Crystal, Space group, experiment, Method, Remark, Result
MgCr5O8, F-43m, -, DFT (PBEsol), -, density 4.705 g/cm³; mean distance to the nearest neighbour 1.987 Å; lattice constant a 8.349 Å; mean distance from the O site to its 4 nearest neighbours 1.989 Å
PdSn6, P4/mmm, -, SOGGA, -, formation energy -0.20 eV per atom
Mn4Pt3, R3, -, HSE12s, not the ground state; doubtful, volume 16.6 Å³ per atom
InB2Al4N7, R3m, -, rSCAN, doubtful: it includes the strain energy of another functional's geometry, formation energy -1.01 eV per atom
Co2SrB2, Fddd, -, DFT-LDA, -, computed band gap 0.00 eV
CuAcF6, R-3m, -, HSE06 hybrid DFT, not the ground state, magnetic moment 0.25 μB per atom
PbIn3Ru2, Pmna, -, DFT (PBEsol), -, volume 21.3 Å³ per atom
TiGe3, Cmcm, -, r2SCAN+SOC, -, formation energy -0.19 eV per atom
RuTaN, P4/nmm, -, HSE06 hybrid DFT, -, density of states within about 0.2 eV of the Fermi level 0.256 states/eV per atom
In2GaSbN4, Amm2, -, LAK, -, density of states within about 0.2 eV of the Fermi level 0.099 states/eV per atom
FeY6Sb2, P-62m, volume 26.85 Å³/atom (diffraction), DFT (PBEsol), -, volume 25.9 Å³ per atom
PbGe2Cl6, C2/m, -, LMBJ, -, hole mass (harmonic mean over directions) 3.528 m_e
Pd7Pt3, Amm2, -, PET-OMat-S (machine-learned potential), -, bulk modulus 185 GPa
C20H20F6O4PS12, P-1, "a = 5.781, b = 9.22, c = 15.784 Å (single crystal, 293 K, single-crystal X-ray diffraction, on the paper's own axes)", r2SCAN+D3(BJ), -, lattice constant b 8.905 Å; lattice constant c 15.88 Å; density 1.925 g/cm³; mean distance to the nearest neighbour 1.326 Å; shortest distance from O to its first shell of neighbours 1.392 Å; longest distance from O to its first shell of neighbours 1.441 Å
Al3NiCoIrZr3, P-62c, -, r2SCAN meta-GGA, -, formation energy -0.76 eV per atom
MoPd4, I4/mmm, -, PET-MAD-S 1.6 (machine-learned potential), -, shear modulus (Hill average) 64.35 GPa; Young's modulus (Hill average) 172.7 GPa; elastic constant C11 297.1 GPa; elastic constant C12 94.35 GPa; elastic constant C13 151.1 GPa; elastic constant C33 252.4 GPa